Ga2SeTi6 (#225) by DFT-PBEsol -> mean atomic volume 17 Å^3/atom
C10H20N6NiO8S2 (#2) by rVV10 -> mean atomic volume 9 Å^3/atom; vs lab value: volume = 9.36 Å³/atom (293 K, diffraction)
KV2S2O (P4/mmm), +1.6% biaxial strain in the (001) plane by DFT-r2SCAN -> mean atomic volume 19 Å^3/atom
C2N4O4Te3 (#15), uniaxially strained by +3% along [100] by HSE06+D3 -> mean atomic volume 19 Å^3/atom
NZr3 (#182) by DFT-PBEsol -> mean atomic volume 18 Å^3/atom
FeGaMnV (#216) by DFT-PBEsol -> mean atomic volume 11 Å^3/atom
Be2CuInTe4 (I-42m) by SevenNet-l3i5 (machine-learned potential) -> mean atomic volume 27 Å^3/atom
Cu7InPt (#44) by DFT-PBEsol -> mean atomic volume 13 Å^3/atom
AuO6ScSr2 (#225), at 9 GPa by SCAN -> mean atomic volume 12 Å^3/atom
PdW (#129) by rev-vdW-DF2 -> mean atomic volume 15 Å^3/atom
dolomite CaMgC2O6 (R-3), +0.8% uniaxial strain along [11-20] by DFT-PBEsol -> mean atomic volume 11 Å^3/atom; vs lab value: unstrained CaMgC2O6 (R-3): volume = 10.65 Å³/atom (diffraction)
AgCuS (silver copper sulfide) (#63) by SevenNet-0 (machine-learned potential) -> mean atomic volume 19 Å^3/atom; vs lab value: volume = 18.00 Å³/atom (diffraction)
Cu2HfSSe2 (#12), uniaxially strained by -1.2% along [010] by BEEF-vdW -> mean atomic volume 21 Å^3/atom
Ta3NbRu2 (P-1) by DFT-PBEsol -> mean atomic volume 16 Å^3/atom
Mn4N3 (#139) by DFT-PBEsol -> mean atomic volume 9 Å^3/atom
HgLi2SSe3Si (#1), P1-ordered, unlike-pair fraction 67% by DFT-HSE06 -> mean atomic volume 23 Å^3/atom